| crystal | symmetry | case | lab value | theory | result |
|---|---|---|---|---|---|
| BiAg2PO6 | C2/m | in the unit cell of Ag2VPO6 | - | HSE06 hybrid DFT | computed minimum direct band gap 1.895 eV |
| CsBaHgBi | F-43m | - | - | HSE06 hybrid DFT | computed minimum direct band gap 1.363 eV; orientationally averaged effective hole mass (harmonic average) 0.379 m_0 |
| hafnium dioxide (HfO2) | P42/nmc | - | HfO2 (monoclinic, P21/c): smallest direct gap 5.61 eV (powder, 300 K, diffuse reflectance) | GGA-PBEsol | computed minimum direct band gap 4.676 eV |
| C3H6Cl6Si3 | P-1 | under 0.5 GPa pressure | - | HSE06+D3(BJ) | computed minimum direct band gap 6.722 eV; orientationally averaged effective hole mass (harmonic average) 2.658 m_0 |